{"formula": "monoclinic ordered Cs₀.₅Na₀.₅H", "sg": "C2/c, No. 15", "xc": "r²SCAN", "average volume per atom [Å³ per atom]": 24.6}
{"formula": "hexagonal BaMo₃Te₃", "sg": "P6₃/m, No. 176", "xc": "r2SCAN+rVV10", "average volume per atom [Å³ per atom]": 25.9}
{"formula": "hexagonal Rb₅Ni₂Pd₃F₁₅", "sg": "P6₃/mmc, No. 194", "xc": "r2SCAN+U", "D_calc [g/cm^3]": 4.97, "E_hull (compound itself excluded from the hull) [meV atom⁻¹]": 5}
{"formula": "BaFe2O4", "sg": "Pc", "expt.": "BaFe2O4 (gamma, stuffed tridymite, orthorhombic Cmc2_1, Cmc21): ordered moment = 3.74 μB (for Fe, 300 K, neutron powder diffraction)", "xc": "r2SCAN+U", "maximum local magnetic moment [Bohr magnetons]": 3.69, "volume magnetization μ0M [T]": 0.00, "energy change from FM to the most stable non-FM ordering [meV per magnetic atom]": -321}
{"formula": "monoclinic BaDyFe₄O₇", "sg": "C2, No. 5", "xc": "r2SCAN+U", "average volume per atom [Å³ per atom]": 13.8}
{"formula": "NaBiTi2O6", "sg": "R3", "xc": "r²SCAN", "formation energy per atom [eV/atom]": -2.64}
{"formula": "hexagonal Li₅AuAs₂", "sg": "P6₃/mmc, No. 194", "xc": "r²SCAN", "total magnetic moment per atom [μB per atom]": 0.00}
{"formula": "rhombohedral UTa₂N₂", "sg": "R-3m, No. 166", "xc": "r²SCAN", "D_calc [g/cm^3]": 15.16, "E_hull (compound itself excluded from the hull) [meV atom⁻¹]": -6, "cohesive energy Ec [eV/atom]": 7.42, "Fermi-level density of states [per eV per atom]": 0.40}